First-principles data

Q: What does HSE06 give for VRuIrGa in F-43m, cubic?
A: The theoretical band gap is 0.00 eV.

Q: What does HSE12 give for InAl4N3As2 in R3m, rhombohedral?
A: The theoretical band gap is 0.00 eV.

Q: What does SCAN give for Pd5Ag3 in Cmmm (+1.6% uniaxial strain along [010])?
A: The theoretical band gap is 0.00 eV.

Q: What does HSE06 give for Zr3NiN in Cmcm, orthorhombic?
A: The theoretical band gap is 0.00 eV.

Task: estimate the HSE06 result for Co2Al2Si in P-3m1, trigonal (+2% uniaxial strain along [0001], other dimensions held).
Answer: theoretical band gap 0.00 eV

Task: estimate the HSE06 result for MoAl5 in R-3c, rhombohedral.
Answer: theoretical band gap 0.00 eV

Task: estimate the LDA result for Si5C in Imm2, orthorhombic.
Answer: theoretical band gap 0.00 eV

Q: What does r2SCAN give for Li2Zn2AsP in Cm, monoclinic (+2.4% uniaxial strain along [100], other dimensions held)?
A: The theoretical band gap is 1.36 eV.

Q: What does AM05+SOC give for Co2Sn3 in P-3m1, trigonal?
A: The theoretical band gap is 0.00 eV.

Q: What does MN15-L give for Li2Sn2Se3 in C2/m?
A: The theoretical band gap is 0.34 eV.

Task: estimate the HSEsol result for Mn2Au3Cu in P4/mmm, tetragonal (remark: doubtful: it relaxed to a cell whose proportions differ from the given one's by over 8%).
Answer: theoretical band gap 0.00 eV

Task: estimate the r2SCAN result for NiP2O6 (nickel(II) metaphosphate) in C2/m, monoclinic (on the lattice of NiV2O6) (remark: doubtful: it relaxed to a cell whose proportions differ from the given one's by over 8%).
Answer: theoretical band gap 1.55 eV

Task: estimate the HSE06 result for KAgPtF6 in P312, trigonal (on the lattice of RbAgPtF6).
Answer: theoretical band gap 4.20 eV

Q: What does HISS+SOC give for CuPt-ordered GaAs0.5Sb0.5 in R3m, rhombohedral (+3% biaxial strain in the (0001) plane, other dimensions held)?
A: The theoretical band gap is 0.00 eV.
In the lab, unstrained GaAs0.5Sb0.5 (alloy, F-43m) shows a band gap of 0.81 eV.

Task: estimate the r2SCAN result for HfMoC2 in P63/mmc, hexagonal.
Answer: theoretical band gap 0.00 eV

Task: estimate the LC-ωPBE result for Ga2SeTe2 in Imm2, orthorhombic (+2% biaxial strain in the (001) plane).
Answer: theoretical band gap 6.39 eV
When unstrained Ga2SeTe2 (defect zincblende with ordered vacancy planes, F-43m) is measured, the band gap is 1.22 eV (optical transmission and reflectance).